Computed values

| formula | symmetry | system | method | remark | result | measured |
|---|---|---|---|---|---|---|
| Sn3ZnO4 | P-1 | - | GGA-PBEsol | - | a-axis length 5.943 angstrom; cell parameter along the b axis 5.985 angstrom; lattice parameter c 7.946 angstrom; D_calc 5.883 g/cm3; average nearest-neighbor distance 2.087 angstrom; average distance from Zn to its 4 nearest neighbors 2.003 angstrom | - |
| HfSiO4(010) surface | Cmmm | 6.5 Å film | HSE06@PBE | - | calculated smallest valence-to-conduction band gap at the same k-point 4.078 eV | - |
| ordered Al0.25In0.75N | Pm-3m | - | GGA-PBE | doubtful: it includes the strain energy of another functional's geometry | mixing energy relative to AlN and InN in the Fm-3m structure 190.2 meV/atom | - |
| Sn3S2Se4 | Cm | - | GGA-PBEsol | - | directional harmonic mean hole mass ⟨1/m_h*⟩⁻¹ 0.656 m_0 | - |
| TaW2MoN4(11-20) surface | P3m1 | 5.7 Å film | GGA-PBE | - | near-Fermi-level density of states (DOS, window half-width ≈ 0.2 eV) 0.775 states/eV per atom | - |
| In5GaSe5S | Cm | freestanding sheet, 1 layer | DFT-LDA | doubtful | VBM depth below vacuum 6.01 eV | - |
| La3Sc(0001) surface | P63/mmc | 8.5 Å film | PET-OMat-S (machine-learned potential) | - | E_surf 0.66 J/m^2 | - |
| InGaO3(0001) surface | R-3 | 14.0 Å film | PBE+D3 | - | conduction band minimum below the vacuum level 4.05 eV | - |
| ScAl2N3 | P63mc | mercury substituting for scandium, 1 in 6 | r²SCAN | doubtful: it includes the strain energy of another functional's geometry | substitution energy E_sub 7.22 eV | - |
| TiB | Pnma | (001) surface, 4.6 Å film | GGA-PBE | - | E_surf 3.00 J/m^2 | - |
| InGa2As2Bi | P3m1 | tellurium substituting for bismuth, 1 in 4 | GGA-PBE | doubtful | substitution energy E_sub -0.64 eV | - |
| Sn2ReWS8 | - | freestanding sheet | PET-OMat-S (machine-learned potential) | - | E_mix (reference: SnReS4 and SnWS4 sheets of the same type) -4.437 meV/atom | - |
| TiHfCN | R3m | Zr substituting for Hf, 1 in 7 | r²SCAN | - | near-Fermi-level density of states (DOS, window half-width ≈ 0.4 eV) 0.284 states/eV per atom | - |
| CoNiB | Fmmm | (110) surface, 7.2 Å film | GGA-PBE | - | average nearest-neighbor distance 2.031 angstrom; film thickness (nucleus to nucleus) 6.437 angstrom; shortest interatomic distance d_min 1.973 angstrom | - |
| MoTe2 | P21/m | freestanding sheet, 1 layer | DFT-LDA | - | near-Fermi-level density of states (DOS, window half-width ≈ 0.2 eV) 0.262 states/eV per atom | - |
| MgCdGe2As4 | I-4 | - | GGA-PBE | - | D_calc 4.661 g/cm3; average nearest-neighbor distance 2.523 angstrom; a-axis length 6.034 angstrom; lattice parameter c 11.38 angstrom; average distance from Cd to its 4 nearest neighbors 2.679 angstrom; average distance from Mg to its 4 nearest neighbors 2.634 angstrom | - |
| Bi2OS2 | - | silicon substituting for bismuth (4-fold site) in a sheet, 1 in 8 | GGA-PBEsol | - | a-axis length 3.963 angstrom; vertical distance between the top and bottom atoms 10.75 angstrom; average distance from the impurity site to the 4 nearest atoms 1.723 angstrom; relative change in area per atom 2.438 % | - |
| MnZn | Pm-3m | neutral zinc-on-manganese antisite, 32-atom cell, Zn-rich | MACE-MPA-0 (machine-learned potential) | - | formation enthalpy 0.01 eV | - |
| GeSc2Te4 | I-4m2 | - | DFT-LDA | - | enthalpy of formation -0.85 eV/atom | - |
| Mn2VPO7 | Cm | - | PBEsol+U | doubtful: it includes the strain energy of another functional's geometry | mixing energy relative to Mn2V2O7 and Mn2P2O7 in the C2/m structure -10.94 meV/atom | - |
| MoSSe | P-6m2 | neutral missing molybdenum atom (next to 6 Se), 24-atom cell, from the pure elements | DFT-LDA | doubtful: it includes the strain energy of another functional's geometry | formation enthalpy 5.30 eV | - |
| Mg6GaSb | Pmm2 | neutral missing antimony atom, 32-atom cell, from the pure elements | GGA-PBEsol | - | formation enthalpy 1.30 eV | - |
| BiSbSTe2 | R3m | freestanding sheet, 1 layer | PBE+D3 | doubtful | VBM depth below vacuum 5.79 eV | - |
| ordered Hf0.5Zr0.5Si(010) surface | Pmc21 | 15.9 Å film | GGA-PBE | - | near-Fermi-level density of states (DOS, window half-width ≈ 0.2 eV) 0.573 states/eV per atom | - |
| TiMo2(010) surface | Fmmm | 9.1 Å film | GGA-PBE | - | average nearest-neighbor distance 2.687 angstrom; film thickness (nucleus to nucleus) 6.869 angstrom; shortest interatomic distance d_min 2.639 angstrom | - |
| InS | P63/mmc | freestanding sheet, 1 layer | HSE06@PBE | - | calculated E_g 2.65 eV | bulk InS (Pnnm): band gap 1.9 eV (single crystal, 300 K, optical measurements) |
| IrPdSi2 | Pmm2 | gallium substituting for silicon (site 4 of 6), 16.7% Ga | rSCAN | - | near-Fermi-level density of states (DOS, window half-width ≈ 0.4 eV) 0.288 states/eV per atom | - |
| ordered WSe1.5Te0.5 | P3m1 | bismuth substituting for tungsten (next to 6 Se), 1 in 8 | DFT-LDA | doubtful: it includes the strain energy of another functional's geometry | substitution energy E_sub 4.42 eV | - |
| chalcopyrite BeSiN2 | I-42d | neutral beryllium-on-silicon antisite, 32-atom cell | r²SCAN | - | average outward displacement of the defect's nearest neighbors 0.029 angstrom; max. displacement of host atoms 0.048 angstrom | - |
| trigonal Te | P3121 | neutral Te vacancy, 27-atom cell, from the pure elements | PBE+D3(BJ) | doubtful | formation enthalpy 0.79 eV | Te (P3121): vacancy formation energy 0.8 eV (single crystal, approximate, from quenched-in acceptor concentration attributed to vacancies, quenching) |
| Ti3CN2 | I4/mmm | neutral missing carbon atom, 30-atom cell | GGA-PBEsol | - | near-Fermi-level density of states (DOS, window half-width ≈ 0.4 eV) 0.385 states/eV per atom | - |
| ordered ZnSe0.5Te0.5 | P-4m2 | bismuth substituting for tellurium, 1 in 8 | GGA-PBE | - | a-axis length 4.209 angstrom; lattice parameter c 5.973 angstrom; average distance from the impurity site to the 4 nearest atoms 2.663 angstrom; change in cell volume per atom 0.551 % | - |